## BeZnS2 (P-4m2, tetragonal)
PET-OMat-S (machine-learned potential) results
G_Hill: 45.45 GPa
VRH-averaged elastic modulus E: 114.6 GPa
C11: 146.7 GPa
C12: 30.16 GPa
C13: 60.00 GPa
C33: 125.1 GPa

## β-Sn (I41/amd), +4.5% biaxial strain in the (001) plane, other dimensions held
PBEsol results
wavenumber of the lowest-lying optical phonon at the Brillouin zone centre (negative if imaginary): 33.63 cm-1
basal-plane ρe-ph at 300 K: 13.83 μΩ·cm
phonon-limited resistivity along the c axis at 300 K: 18.82 μΩ·cm
electron-phonon coupling constant λ: 1.084
electron mean free path at 300 K: 5.864 nm
experiment: unstrained Sn (I41/amd): electron–phonon coupling constant = 0.72 (tunnelling); unstrained Sn (tetragonal, I41/amd): resistivity = 9.9 μΩ cm (single crystal, in the basal plane, 293 K); unstrained Sn (white tin, I41/amd): resistivity = 13.08 μΩ cm (single crystal, along c, 273 K)

## α-germanium monotelluride, at 4.5 GPa
r²SCAN results
computed Eg^dir: 0.364 eV

## InAl2P2As (I-4m2), +3% biaxial strain in the (001) plane
PET-OMAD-S (machine-learned potential) results
E(ε) − E(0): 12.09 meV/atom
average in-plane stress (tensile positive): 2.777 GPa

## rutile stannic oxide, at 3 GPa
PBEsol results
length of lattice vector a: 4.743 angstrom
lattice parameter c: 3.208 angstrom
mass per unit volume: 6.936 g/cm³
average nearest-neighbor distance: 2.053 angstrom
minimum distance from O to its nearest neighbors: 2.053 angstrom
longest O bond length in the first coordination shell: 2.065 angstrom
experiment: SnO2 (P42/mnm) at ambient pressure: a = 4.74, c = 3.187 Å (powder, room-temperature XRD); SnO2 (cassiterite, P42/mnm) at ambient pressure: density = 6.8 g/cm³ (natural mineral, specific gravity)

## Ge2SiC (P-4m2, tetragonal), uniaxial [001] strain of -1%
GFN1-xTB (tight binding) results
V/N: 18 Å³/atom

## gamma-CuTi-type TiAg
PBEsol results
basal-plane ρe-ph at 300 K: 9.691 μΩ·cm
phonon-limited resistivity along the c axis at 300 K: 16.82 μΩ·cm
electron-phonon coupling constant λ: 0.176
electron mean free path at 300 K: 17.75 nm

## CsAu3Te2 (P-3m1, trigonal)
PBEsol results
V/N: 33 Å³/atom

## rock-salt MgS (Fm-3m), +2% biaxial strain in the (001) plane
PBEsol results
mass per unit volume: 2.619 g/cm³
average nearest-neighbor distance: 2.562 angstrom
minimum distance from Mg to its nearest neighbors: 2.562 angstrom
longest Mg bond length in the first coordination shell: 2.641 angstrom
strain along the (001) plane normal: -1.036 %
experiment: unstrained MgS (cubic, Fm-3m): density = 2.68 g/cm³ (theoretical density)

## NiAs-type vanadium monophosphide (P63/mmc, hexagonal)
LDA results
DOS within ~0.2 eV of EF: 0.602 states/eV per atom
Fermi-surface average of vF: 2.426 10⁵ m/s

## Ba4TeSe3 (Pm-3m, cubic)
PET-OMAD-S (machine-learned potential) results
V/N: 37 Å³/atom

## defect chalcopyrite mercury gallium telluride
PET-OMAD-S (machine-learned potential) results
V/N: 31 Å³/atom